Simulation summary

Calculations on the (100) surface of Pb5S4Se in C2/m (6.2 Å film) with PW91 yield a calculated band-gap energy of 0.7 eV.

With PBE+D3, we obtain for Al3In3Ga2P6As2 in P1 a calculated band-gap energy of 1.2 eV.

Calculations on the (001) surface of rutile SnO2 in P42/mnm (8.1 Å film) with revPBE+D3(BJ) yield a calculated band-gap energy of 0.3 eV. Measurements on SnO2 (P42/mnm) find a band gap of 3.5 eV (n-type electrode).

Calculations on ReSTe in F-43m, #216 with DFT (PBE) (remark: doubtful: the gap is so narrow that the bands may be crossed or inverted) yield a calculated band-gap energy of 0.1 eV.

Calculations on a (001) slab of NiRuSi2 in P2_1, #4 (slab thickness = 4.6 Å) with PW91 yield a calculated band-gap energy of 0.0 eV.

With DFT (PBE), we obtain for LiNa2F3 in P-3m1, #164 a calculated band-gap energy of 6.5 eV.

With DFT-LDA, we obtain for a (11-20) slab of PtSrAs in P6_3/mmc, #194 (slab thickness = 6.4 Å) a calculated band-gap energy of 0.0 eV. Experiment gives bulk PtSrAs (P63/mmc) a band gap of 0 eV (a metal, no gap).

With AM05, we obtain for a (100) slab of orthorhombic MgSiN2 in Pna2_1, #33 (slab thickness = 10.6 Å) a calculated band-gap energy of 2.3 eV. In the lab, bulk MgSiN2 (Pna21) shows a band gap of 5.6 eV (X-ray emission and absorption).

Calculations on a nanosheet of ordered Mo0.5W0.5PBr with DFT (PBEsol) yield a calculated band-gap energy of 0.3 eV.

Calculations on ordered MgS0.6Se0.4 in Cm, #8 with DFT (PBE) yield a calculated band-gap energy of 2.9 eV.

Calculations on the (110) surface of InN in F-43m (10.7 Å film) with RPBE yield a calculated band-gap energy of 0.4 eV. As measured, bulk InN (zincblende, F-43m) has a band gap of 0.61 eV (direct).

With r2SCAN+rVV10, we obtain for tungstenite (WS2) in P6_3/mmc, #194 a calculated band-gap energy of 1.1 eV. In the lab, it shows a band gap of 1.35 eV (2H, bulk).

With LDA (VWN), we obtain for ordered Sn0.25Ge0.25Si0.5O2 in Immm, #71 a calculated band-gap energy of 2.5 eV.

Calculations on the (11-20) surface of InAlPSb in R3m (6.5 Å film) with PBE+D3(BJ) yield a calculated band-gap energy of 0.5 eV.

With HSE06@PBE, we obtain for Li2CP2 in Fmmm, #69 a calculated band-gap energy of 1.5 eV.

With DFT (PBEsol), we obtain for TiTl2F6 in P-3m1, #164 a calculated band-gap energy of 3.9 eV.